{"compound": "HfZrS4", "space_group": "P-3m1", "method": "GLLB-SC", "harmonic mean of the directional hole effective masses [m_e]": 0.726}
{"compound": "PbCaTi2O6", "space_group": "I-42m", "system": "on the lattice of PbCaHf2O6", "method": "GGA-PBE", "remark": "doubtful", "harmonic mean of the directional hole effective masses [m_e]": 1.838}
{"compound": "ZrGeO4", "space_group": "P-4m2", "method": "LAK", "remark": "doubtful", "harmonic mean of the directional hole effective masses [m_e]": 1.565}
{"compound": "Zn₃WN₄", "space_group": "Pmn2₁", "system": "under biaxial strain of -3.6% in the (100) plane, other dimensions fixed", "method": "GGA-PBEsol", "harmonic mean of the directional hole effective masses [m_e]": 1.368, "strain-induced change in total energy [meV per atom]": 39.15, "mean in-plane stress σ∥ (positive = tensile) [GPa]": -15.23}
{"compound": "14H-SiC", "system": "[11̄00] axis strained uniaxially by -1.6%", "method": "GFN1-xTB (tight binding)", "harmonic mean of the directional hole effective masses [m_e]": 1.098, "lab value": "unstrained SiC (alpha, wurtzite, P63mc): hole mass = 1 m_e (300 K)"}
{"compound": "NaBiS2", "space_group": "R-3m", "system": "-1.6% biaxial strain in the (0001) plane", "method": "DFT-LDA", "harmonic mean of the directional hole effective masses [m_e]": 1.121, "strain-induced change in total energy [meV per atom]": 3.795, "mean in-plane stress σ∥ (positive = tensile) [GPa]": -1.687}
{"compound": "YCrO₃", "space_group": "R3c", "method": "GGA-PBE", "remark": "doubtful", "harmonic mean of the directional hole effective masses [m_e]": 6.129}
{"compound": "NaBr", "space_group": "Fm3̄m", "system": "at the lattice parameters of AgBr", "method": "GGA-PBEsol", "harmonic mean of the directional hole effective masses [m_e]": 0.838, "Voigt–Reuss–Hill shear modulus [GPa]": 16.74, "Young's modulus (Voigt–Reuss–Hill average) [GPa]": 43.85, "elastic tensor component C11 [GPa]": 84.51, "elastic tensor component C12 [GPa]": 15.26, "lab value": "unstrained NaBr (Fm-3m): shear modulus = 11.6 GPa, Young's modulus = 29 GPa; unstrained NaBr (rock-salt, Fm-3m): C11 = 38.7 GPa (single crystal, 293 K), C12 = 9.7 GPa (single crystal, 293 K)"}